Simulation summary

Task: estimate the PBE+U result for monoclinic Nb$_{2}$WVO$_{8}$ in No. 12 (remark: not the ground state).
Answer: total magnetic moment per atom 0.15 μB per atom

Task: estimate the GGA-PBEsol result for CoPt in P63/mmc (spins alternating (10-10) planes).
Answer: total magnetic moment per atom 0.00 μB per atom
Measurements on CoPt (L1_0, P4/mmm) find a saturation moment per atom of 0.95 μB (sample only partially ordered, neutron diffraction).

Task: estimate the GGA-PBE result for rhombohedral CoNi$_{2}$TeO$_{6}$ in No. 146.
Answer: total magnetic moment per atom 0.30 μB per atom

Task: estimate the PBE+U result for AuMnVF6 in P42nm.
Answer: total magnetic moment per atom 0.78 μB per atom

Q: What does revPBE give for orthorhombic Nb$_{2}$VN$_{3}$ in No. 71?
A: The total magnetic moment per atom is 0.20 μB per atom.

Task: estimate the vdW-DF-C09 result for monoclinic CsVAs$_{2}$Te$_{7}$ in No. 5.
Answer: total magnetic moment per atom 0.17 μB per atom

Q: What does revPBE give for monoclinic RuCo$_{5}$ in No. 10 (-1% [010] uniaxial strain)?
A: The total magnetic moment per atom is 1.43 μB per atom.

Task: estimate the GGA-PBE result for CoNiCuAl3 in Pm (-2.25% biaxial strain in the (010) plane).
Answer: total magnetic moment per atom 0.10 μB per atom

Q: What does LAK give for tetragonal CrFeHgZn in No. 99 (under 8 GPa) (remark: not the ground state)?
A: The total magnetic moment per atom is 1.49 μB per atom.

Q: What does GGA-PBEsol give for GdB6 in Pm-3m?
A: The total magnetic moment per atom is 0.97 μB per atom.

Task: estimate the GGA-PBEsol result for orthorhombic TiFeO$_{4}$ in No. 21 (-0.75% [110] uniaxial strain).
Answer: total magnetic moment per atom 0.00 μB per atom

Q: What does GGA-PBEsol give for orthorhombic MnFe$_{2}$Pd$_{4}$Ni$_{5}$ in No. 25 (biaxial ε$_{∥}$ = +1.2%, (100) plane)?
A: The total magnetic moment per atom is 1.17 μB per atom.

Q: What does GGA-PBEsol give for trigonal Co$_{2}$PdNi$_{3}$ in No. 156?
A: The total magnetic moment per atom is 0.94 μB per atom.

Task: estimate the DFT-LDA result for hexagonal WReSe$_{4}$ in No. 187 (under 0.5 GPa).
Answer: total magnetic moment per atom 0.00 μB per atom

Task: estimate the GGA-PBE result for tetragonal ZrVSe$_{4}$ in No. 123.
Answer: total magnetic moment per atom 0.34 μB per atom

Task: estimate the GGA-PBEsol result for C14 ScFe2 in P63/mmc (+2% biaxial strain in the (0001) plane).
Answer: total magnetic moment per atom 0.86 μB per atom
When unstrained ScFe2 (P63/mmc) is measured, the net moment is 0.967 μB/atom (at 4.2 K, by magnetometry).

Task: estimate the GGA-PBEsol result for cubic barium iron tantalate in No. 225.
Answer: total magnetic moment per atom 0.50 μB per atom

Q: What does GGA-PBE give for MgCo2Sn2S2 in C2/m (-4.5% biaxial strain in the (001) plane, other dimensions held)?
A: The total magnetic moment per atom is 0.00 μB per atom.

Q: What does LDA (VWN) give for tetragonal ordered CoGe$_{0.5}$Si$_{0.5}$ in No. 123 (under 8 GPa)?
A: The total magnetic moment per atom is 0.13 μB per atom.

Task: estimate the DFT-LDA result for cubic cobalt in No. 225.
Answer: total magnetic moment per atom 1.60 μB per atom
In experiments on it, the saturation moment per atom is 1.751 μB (β).

Q: What does HSE give for tetragonal lead iron tantalate in No. 123 (lattice parameters set to Ba$_{2}$FeTaO$_{6}$ values)?
A: The total magnetic moment per atom is 0.50 μB per atom.

Q: What does GGA-PBE give for manganese metagermanate ilmenite (biaxial ε$_{∥}$ = +0.8%, (0001) plane)?
A: The total magnetic moment per atom is 0.00 μB per atom.

Task: estimate the BLYP result for Heusler Ru$_{2}$FeSi.
Answer: total magnetic moment per atom 1.00 μB per atom

Task: estimate the WC result for tetragonal MnAu$_{2}$ in No. 139.
Answer: total magnetic moment per atom 1.32 μB per atom
As measured, it has a saturation moment per atom of 1.16 μB (in a saturating field, field-induced ferromagnetic state, above 20 kOe).